Compound & Symmetry & System & Method & Remark & Result & lab value \\
\hline
AlCeNiSn$_{3}$ & Cmcm, No. 63 & - & PBEsol & - & atomic volume 21.1 Å^3/atom & - \\
Mg3Hg4STe6 & R3m & - & r2SCAN & - & crystal density 5.987 g/cc; mean nearest-neighbour (NN) spacing 2.761 angstrom; lattice parameter a 4.548 angstrom; lattice parameter c 77.71 angstrom; ⟨d⟩ from the Mg site to its 4 NNs 2.755 angstrom & - \\
CuHgF5 & C2/m & - & MS1 & - & net spin moment 0.25 μB per atom & - \\
VIrRhCo & Pmmm & at 2 GPa & PBEsol & - & atomic volume 12.4 Å^3/atom & - \\
Cl$_{6}$Hf$_{2}$Li & P$\bar{3}$1m, No. 162 & - & PET-OMat-S (machine-learned potential) & - & formation energy from the elements -1.70 eV per atom & - \\
1T-Te$_{2}$Zr & - & [11$\bar{2}$0], [1$\bar{1}$00] shear strain component = +2.4% & r²SCAN+D3(BJ) & - & density of states N(E) averaged over approximately E$_{F}$ ± 0.2 eV 0.227 states/eV per atom; Fermi velocity averaged over the Fermi surface 3.968 10⁵ m/s; energy relative to the unstrained structure 1.754 meV per atom; tangential stress 0.760 GPa & - \\
HfVSn2S8 & P3m1 & no spin & rVV10 & - & lattice parameter a 3.621 angstrom; lattice parameter c 23.25 angstrom; crystal density 4.549 g/cc; mean nearest-neighbour (NN) spacing 2.551 angstrom & - \\
O3-CoNaO$_{2}$ & R$\bar{3}$m, No. 166 & - & PBEsol & - & lowest zone-centre optic mode frequency (negative when imaginary) 197.8 cm-1 & - \\
B1 CTa & - & under uniaxial strain of +0.8% in the [110] direction & HSE06 & - & density of states N(E) averaged over approximately E$_{F}$ ± 0.2 eV 0.252 states/eV per atom; Fermi velocity averaged over the Fermi surface 11.89 10⁵ m/s; energy relative to the unstrained structure 1.140 meV per atom; uniaxial stress σ (positive in tension) 4.182 GPa & - \\
Na2Al2As3 & P21/c & - & PBEsol & - & calculated band gap 1.09 eV & - \\
C$_{8}$H$_{4}$N$_{2}$S$_{2}$ & P2$_{1}$/c, No. 14 & at a pressure of 3 GPa & HSE06+D3 & - & atomic volume 10.2 Å^3/atom & C8H4N2S2 (P21/c) at ambient pressure: volume = 11.69 Å³/atom (153 K, diffraction) \\
CaH$_{4}$K$_{2}$ & I4/mmm, No. 139 & - & r2SCAN & - & formation energy from the elements -0.42 eV per atom & - \\
ScAuGa & P-6m2 & - & MACE-MPA-0 (machine-learned potential) & - & formation energy from the elements -0.73 eV per atom & - \\
CoFeTi$_{2}$ & P4/mmm, No. 123 & same cell size and shape as Ti$_{2}$FeIr & mBEEF & doubtful & net spin moment 0.26 μB per atom & - \\
AlMo$_{2}$N & P6$_{3}$/mmc, No. 194 & - & vdW-DF-cx & - & calculated band gap 0.00 eV & - \\
YbIn & Pm-3m & - & TPSS & - & atomic volume 26.9 Å^3/atom & volume = 28.05 Å³/atom (diffraction) \\
tetragonal Pt$_{2}$Si & - & under uniaxial strain of -1% in the [110] direction & r2SCAN & - & avg. transverse strain ε$_{T}$ 0.280 % & - \\
Pb$_{4}$SSnTe$_{4}$ & I4mm, No. 107 & - & r2SCAN & - & hole effective mass (harmonic mean over directions) 0.210 mₑ & - \\
orthorhombic perovskite O$_{3}$ScY & - & under uniaxial strain of +1% in the [100] direction & r2SCAN & - & calculated smallest direct gap 5.020 eV & - \\
C$_{10}$H$_{12}$N$_{2}$ & P2$_{1}$/c, No. 14 & at a pressure of 1.5 GPa & evGW@r²SCAN & - & calculated smallest direct gap 6.723 eV & - \\
MgZn3Se4 & Cc & - & r2SCAN & - & electron effective mass 0.15 mₑ & - \\
AgLaO$_{8}$W$_{2}$ & I$\bar{4}$, No. 82 & under uniaxial strain of +1.5% in the [110] direction, other dimensions fixed & HSE06 & - & calculated band gap 4.78 eV & - \\
Ag$_{2}$CdGeS$_{3}$Se & Cm, No. 8 & - & r2SCAN & doubtful: two programs disagree under PBEsol & hole effective mass (harmonic mean over directions) 0.369 mₑ & - \\
TiNbSi4 & C2/m & +3% biaxial strain in the (001) plane & r2SCAN & - & density of states N(E) averaged over approximately E$_{F}$ ± 0.4 eV 0.416 states/eV per atom; energy relative to the unstrained structure 19.07 meV per atom; average in-plane stress (σ$_{xx}$ + σ$_{yy}$)/2 (tensile > 0) 6.925 GPa & - \\